Computed values

formula	space group	system	functional	remark	result	experimental value
Ge2As2Te5	P-3m1, trigonal	tin replacing germanium, sublattice concentration 1/8	DFT-HSE06	-	computed largest energy gap near the Fermi level 0.478 eV; computed energy gap between occupied and unoccupied states 0.478 eV	-
LaTiNbO6	C2, monoclinic	sulfur replacing oxygen (site 2 of 6), sublattice concentration 1/24	HSEsol	doubtful: the cells may differ in a second way, such as a distortion that only some of them made, so their differences needn't come from the stated change	computed largest energy gap near the Fermi level 3.612 eV; computed energy gap between occupied and unoccupied states 3.612 eV	-
n = 3 Ruddlesden–Popper Sr4Ti3O10	-	bromine replacing oxygen (site 1 of 4), 10% Br substitution	DFT-HSE06	doubtful	computed largest energy gap near the Fermi level 2.111 eV	Sr4Ti3O10 (I4/mmm): band gap = 3.39 eV (film, 49.3 nm, in the basal plane, ellipsometry and reflectivity)
chalcopyrite CuInTe2	-	silver replacing copper, sublattice concentration 1/8	GW (G0W0@r2SCAN)	-	computed largest energy gap near the Fermi level 0.550 eV; computed energy gap between occupied and unoccupied states 0.550 eV	undoped CuInTe2 (I-42d): band gap = 0.95 eV
H4CdCN2OCl2	P-1, triclinic	selenium replacing oxygen, sublattice concentration 1/4	rVV10	-	computed largest energy gap near the Fermi level 2.462 eV; computed energy gap between occupied and unoccupied states 2.462 eV	-
LiYMo3O8	P3m1, trigonal	sulfur replacing oxygen (next to 1 Li), sublattice concentration 1/24	DFT-HSE06	-	computed largest energy gap near the Fermi level 2.571 eV; computed energy gap between occupied and unoccupied states 2.571 eV	-
SiSe2	P21/c, monoclinic	-	HISS	-	computed largest energy gap near the Fermi level 3.657 eV; computed energy gap between occupied and unoccupied states 3.657 eV	SiSe2 (phase not stated): band gap = 2.4 eV
MgSiO3 post-perovskite	Cmcm, orthorhombic	beryllium replacing magnesium, sublattice concentration 1/6	r2SCAN-L	-	computed largest energy gap near the Fermi level 5.268 eV; computed energy gap between occupied and unoccupied states 5.268 eV	undoped MgSiO3 (enstatite, Pbca): band gap = 8.8 eV (300 K, normal-incidence specular reflectance)